Calculated properties

Na4Ga4As3P in P1, No. 1 by sX-LDA => theoretical band gap E_g 0.47 eV
Hf3Nb3Pt2 in Pmm2, No. 25, -1.5% [010] uniaxial strain by vdW-DF2 => N(E) within ~0.2 eV of E_F 0.751 states/eV per atom, E(ε) − E(0) 3.590 meV per atom, stress along the uniaxial loading direction (positive for tension) -3.867 GPa
InGa6Sb7 in R3, No. 146 by SevenNet-0+D3(BJ) (machine-learned potential) => E_f -0.08 eV per atom
BaFeCoO6 in P312, at 1.5 GPa by vdW-DF-cx => magnetization M 0.54 μ_B/atom
titanium mononitride in P63/mmc, No. 194 by MS2 => N(E) within ~0.4 eV of E_F 0.409 states/eV per atom
AlNbCN in P-6m2 by r2SCAN => E_f -0.73 eV per atom
Ag2CdS2 in P21/c, No. 14 by PBEsol => bulk modulus B 60 GPa
HfZrTi2O8 in P422, No. 89 by SevenNet-l3i5 (machine-learned potential) => E_f -3.20 eV per atom
Ni3AgCu4 in P2/m, No. 10 by PET-OMat-S (machine-learned potential) => E_f 0.09 eV per atom
Cd3ZnS2Te2 in R3m, No. 160, biaxially strained by -1% in the (0001) plane by HSE06 => theoretical smallest direct gap 0.908 eV, E(ε) − E(0) 1.658 meV per atom, ⟨σ_∥⟩ (tension positive) -0.937 GPa
C2H2N4O12 in P21/c, No. 14, biaxially strained by +1.2% in the (010) plane by DD-RSH-CAM => theoretical band gap E_g 9.50 eV
LiBi4Ta3O14 in C2/c by CAM-B3LYP => theoretical smallest direct gap 7.407 eV [observed: band gap 3.5 eV (UV-visible spectra)]
Nb4CuTe8 in F-43m by PBEsol => Poisson's ratio (Hill) 0.346, longitudinal sound velocity v_l (polycrystalline) 3.726 km/s, aggregate shear-wave velocity V_S 1.808 km/s, Θ_D (elastic) 205.8 K
CdZn7O8 in P3m1, No. 156, (11-20) biaxial strain, ε_∥ = +2%, ε_⊥ = 0 by PBEsol => ⟨σ_∥⟩ (tension positive) 5.710 GPa
MnPd2PtNi4 in P4/mmm, No. 123 by LDA => N(E) within ~0.2 eV of E_F 1.656 states/eV per atom, spin polarisation of the electronic states near the Fermi level -12.11 %, largest atomic spin magnetic moment 3.126 μ_B, MCA energy (positive for easy-axis anisotropy) 0.006 meV per atom, MAE per unit volume (positive for easy-axis anisotropy) 0.075 MJ/m³, orbital magnetic moment μ_L of the most magnetic species 0.016 μ_B
CoAuInSb in P2/m, No. 10, ordering with Pm symmetry, 67% of pairs unlike by PBEsol+DMFT => max. long-lived d moment (PM state) 0.255 μ_B, largest instantaneous d-shell magnetic moment 1.428 μ_B, quasi-particle mass in units of the bare band mass 1.403
Ag2CoSnS4 in I-4, No. 82, biaxially strained by -0.5% in the (001) plane by HSEsol => magnetization M 0.00 μ_B/atom
PdNi12Ag3 in P4/mmm, No. 123 by HSE06 (remark: doubtful: the cells may be in different spin or electronic states, so their differences needn't come from the stated change) => magnetization M 0.61 μ_B/atom
IrPd2 in I4/mmm, No. 139, P = 8 GPa by PBEsol+SOC => N(E) within ~0.2 eV of E_F 1.631 states/eV per atom, mean carrier speed at the Fermi energy 2.970 10⁵ m/s
ZnGaAlSe2TeS in P1 by PBEsol => density 4.673 g/cm³, average nearest-neighbor distance 2.384 angstrom, unit-cell parameter a 6.680 angstrom, lattice parameter b 7.939 angstrom, unit cell dimension c 10.42 angstrom, mean distance d_avg of the 4 nearest atoms from the Zn site 2.477 angstrom
TlSeS in P21/c, No. 14, P = 3 GPa by rev-vdW-DF2 => longest S bond length in the first coordination shell 2.579 angstrom
Fr2AsOF5 in I4mm, No. 107, -0.8% [110] uniaxial strain by MVS => theoretical band gap E_g 4.60 eV
KLiSn4I10 in I422 by LDA => theoretical band gap E_g 1.37 eV
RbFeF6 in R-3m, spins parallel by LDA+U => magnetization M 0.38 μ_B/atom